Task: estimate the RPBE result for CoAg3 (space group P-6m2) ((0001) biaxial strain, ε_∥ = +2%, ε_⊥ = 0).
Answer: net moment 0.47 μB per atom

Task: estimate the SCAN result for TiVO4 (space group I-4m2) (Imm2 before geometry optimization).
Answer: net moment 0.17 μB per atom

Task: estimate the r²SCAN result for Mn3Ga (space group Pm-3n).
Answer: net moment 2.89 μB per atom
In experiments on Mn3Ga (tetragonal D0_22, I4/mmm), the saturation moment per atom is 0.25 μB (approximate value).

Q: What does vdW-DF-cx give for MnCoB8 (space group P2/m) (-1.5% (001) biaxial strain)?
A: The net moment is 0.06 μB per atom.

Task: estimate the PBE result for Ca2MnMoSb4 (space group P-4m2) (under 6 GPa) (remark: doubtful).
Answer: net moment 0.30 μB per atom

Q: What does PBEsol give for Zr2FePd3 (space group R-3m)?
A: The net moment is 0.27 μB per atom.

Q: What does RPBE give for CoRh (space group P4/mmm) (at 3 GPa)?
A: The net moment is 0.93 μB per atom.

Task: estimate the PBE+U result for Li4V5Cr3O16 (space group Cm).
Answer: net moment 0.54 μB per atom

Task: estimate the LDA result for ordered EuZr0.5Ti0.5O3 (space group P4/mmm).
Answer: net moment 1.38 μB per atom

Task: estimate the LDA result for Cr4MnFeB4 (space group P4/m) (on the lattice of Mo4MnFeB4).
Answer: net moment 0.46 μB per atom

Q: What does LDA give for MnBi (space group P63/mmc) (-1.2% biaxial strain in the (0001) plane)?
A: The net moment is 1.60 μB per atom.
Experimentally, MnBi (P63/mmc) has a net moment of 2.05 μB/atom (at 5 K, by magnetometry, on a single crystal).

Q: What does PBE give for β-MnO2 (space group P42/mnm)?
A: The net moment is 0.00 μB per atom.

Task: estimate the LDA result for PbVO3 (space group Pm-3m) (constrained to the PbSbO3 lattice).
Answer: net moment 0.20 μB per atom

Task: estimate the r²SCAN result for MnTiO3 (space group R3c) (at 2.5 GPa).
Answer: net moment 1.00 μB per atom

Task: estimate the PW91 result for Sr2MnS4 (space group I4/mmm) (+3.6% (001) biaxial strain).
Answer: net moment 0.48 μB per atom

Q: What does PBEsol give for Mn2OS (space group P-6m2) (under 10 GPa)?
A: The net moment is 1.15 μB per atom.

Task: estimate the PBEsol result for SrTi2B2O7 (space group R32).
Answer: net moment 0.17 μB per atom

Task: estimate the PBEsol result for Cu2FeSiTe4 (space group Fmm2).
Answer: net moment 0.00 μB per atom

Task: estimate the revPBE result for CuCrS2 (space group R3m).
Answer: net moment 0.75 μB per atom

Q: What does PBEsol give for Li7Mn4CoO12 (space group C2) (+2% (001) biaxial strain) (remark: not the ground state)?
A: The net moment is 0.58 μB per atom.

Task: estimate the PBEsol result for La2MnTi3O10 (space group I-4m2).
Answer: net moment 0.31 μB per atom

Q: What does PBE give for CaCrCl5 (space group C2/c) (in the ferromagnetic phase)?
A: The net moment is 0.43 μB per atom.

Task: estimate the PBE result for ordered Sr0.5Ba0.5RuO3 (space group Fm-3m) (remark: doubtful).
Answer: net moment 0.35 μB per atom

Task: estimate the PBE result for MgTiAgTl (space group F-43m) (constrained to the MgHfAgTl lattice).
Answer: net moment 0.00 μB per atom